Calculated properties

Q: What does r2SCAN meta-GGA give for Pd3PtW2 in Pmm2?
A: The mean atomic volume is 14.9 Å^3/atom.

Q: What does SOGGA11 give for Ga2CuLaAg in I-4m2?
A: The mean atomic volume is 20.8 Å^3/atom.

Q: What does DFT (PBEsol) give for Pb4SSe2Te in P2/m?
A: The mean atomic volume is 29.0 Å^3/atom.

Q: What does PET-OMat-S+D3(BJ) (machine-learned potential) give for GaSbSSe3 in P1?
A: The mean atomic volume is 26.7 Å^3/atom.

Task: estimate the HSE12s result for antifluorite Mg2Si (P = 1.5 GPa).
Answer: mean atomic volume 20.6 Å^3/atom
Measurements on Mg2Si (Fm-3m) at ambient pressure find a volume of 21.22 Å³/atom (diffraction).

Q: What does MACE-MPA-0 (machine-learned potential) give for Sb2O2S in Pnnm?
A: The mean atomic volume is 17.7 Å^3/atom.

Task: estimate the SG4 result for Tl3CO3F in P63/m.
Answer: mean atomic volume 18.2 Å^3/atom
Experiment gives Tl3CO3F (P21/m) a volume of 18.27 Å³/atom (diffraction).

Task: estimate the PET-MAD-S 1.6 (machine-learned potential) result for CsRb3Na4Se2Te2 in I4mm.
Answer: mean atomic volume 34.6 Å^3/atom